- Ni3CuP8 in C2/m: DFT-r2SCAN theoretical band gap 0.00 eV
- AlSbO4 in Cmm2: DFT-HSE06 theoretical band gap 1.14 eV
- L12 Fe3Ni in Pm-3m: revTPSS theoretical band gap 0.00 eV
- RaHfSe3 in Pnma: DFT-HSE06 theoretical band gap 0.66 eV
- Hg3InS4 in I-42m: DFT-PBEsol theoretical band gap 0.00 eV
- YMg3Pd4GeSb3 in P-43m: r2SCAN+rVV10 theoretical band gap 0.00 eV
- Sr2Be2Al2O7 in R-3m: DFT-HSE06 theoretical band gap 5.03 eV
- Ag2TaNbO6 in R3: DFT-HSE06 theoretical band gap 3.59 eV
- Ag2Zn2Se3 in I-4m2: DFT-HSE06 theoretical band gap 0.78 eV
- Cs4MgSb2 in R-3m: DFT-HSE06 theoretical band gap 1.16 eV
- CeCuS2 in P21/c: DFT-r2SCAN theoretical band gap 0.61 eV
- GdBiTi2O7 in P21: r2SCAN+U theoretical band gap 2.82 eV
- NbIr2B2 in R3m: DFT-r2SCAN theoretical band gap 0.00 eV
- TlYSiO4 in Pnma: DFT-HSE06 theoretical band gap 3.97 eV
- Be4B6O12S in R3c: DD-r2SCANH theoretical band gap 9.27 eV
- Rb20Ge5O4 in I222: DFT-PBEsol theoretical band gap 0.00 eV
- SrCaCuSi in R3m: r2SCAN+rVV10 theoretical band gap 0.00 eV
- Cu2AuPSe4 in I-42m: DFT-HSE06 theoretical band gap 0.74 eV
- thiogallate-type cadmium thioaluminate: G0W0 with spin-orbit coupling theoretical band gap 4.68 eV; vs experimental value: band gap 4.2 eV (tetragonal, approximate)
- Mg2AlTaN4 in Pmn21: DFT-HSE06 theoretical band gap 4.67 eV
- TeS2O8 in P-1: DFT-HSE06 theoretical band gap 5.46 eV
- nickel orthovanadate in Cmce: r2SCAN+U theoretical band gap 2.83 eV; vs experimental value: band gap 2.29 eV (Kagome staircase, single crystal, 300 K, optical absorption)
- c-boron nitride: GW (G0W0@r2SCAN) theoretical band gap 6.61 eV; vs experimental value: band gap 6.5 eV (cubic)
- HfAlCN in P3m1: DFT-HSE06 theoretical band gap 1.63 eV